DFT results

chalcopyrite CuGaSe2 in I-42d, (110) surface, 7.9 Å film
functional: hybrid DFT (HSE06)
EA: 3.7 eV
observed: CuGaSe2 (I-42d): electron affinity 4 eV

Al6TaTi in Cmmm, #65, substitutional niobium on the tantalum site (Nb_Ta), on 1 of 4 sublattice sites
functional: DFT (r2SCAN)
a-axis lattice constant: 5.409 Å
lattice constant b: 8.559 Å
c-axis length: 5.408 Å
average nearest-neighbor distance at the 12-coordinate dopant site: 2.817 Å
volume change per atom: 0.087 %

NiCoSi2 (001) in P2_1, #4, 13.3 Å slab
functional: DFT (LDA)
remark: doubtful: it includes the strain energy of another functional's geometry
surface energy σ: 1.6 J/m^2

HfTaNb2C4 in P4/mmm, Ti substituting for Ta, 1 in 4
functional: DFT (PBEsol)
remark: doubtful
density of electronic states g(E) within roughly 0.4 eV on either side of the Fermi level: 0.310 states/eV per atom

Pt2SSe2Te in P3m1, #156
functional: PBE+D3(BJ)
a-axis lattice constant: 3.804 Å
c-axis length: 9.546 Å

VMoSTe3 in P3m1, #156, neutral vacant tellurium site (Va_Te) (site 2 of 3), 24-atom simulation cell
functional: DFT (LDA)
net spin magnetisation per cell: 0.000 μ_B
largest single-site spin moment (m_max): 0.000 μ_B

ordered In0.5Ga0.5Se in P6_3mc, #186, free-standing 2D crystal, 4-layer slab
functional: DFT (LDA)
calculated smallest direct gap: 0.557 eV

MoSSe in P-3m1, sheet, 3 layers
functional: DFT (PBE)
calculated band-gap energy: 0.7 eV
observed: MoSSe (Janus 1H monolayer, P3m1): optical gap 1.75 eV (monolayer, 77 K, photoluminescence)